Compound; Space group; Theory; Result; measured
CeRh2P2; No. 129; r²SCAN; maximum local spin magnetic moment μ_spin within a sphere 0.75 Bohr magnetons; -
Na2TiCl4; No. 55; r²SCAN+U; "maximum local spin magnetic moment μ_spin within a sphere 1.57 Bohr magnetons; min E(other magnetic orders) − min E(altermagnetic orders) -7.8 meV per magnetic atom"; -
NiCO3 (nickel(II) carbonate); No. 33; r²SCAN+U; "maximum local spin magnetic moment μ_spin within a sphere 1.71 Bohr magnetons; min E(other magnetic orders) − min E(altermagnetic orders) -7.0 meV per magnetic atom"; NiCO3 (R-3c): ordered moment 1.9 μB (for Ni, at 4.5 K, by neutron diffraction, on a powder)
TiCoPdAl; No. 216; r²SCAN; maximum local spin magnetic moment μ_spin within a sphere 1.60 Bohr magnetons; -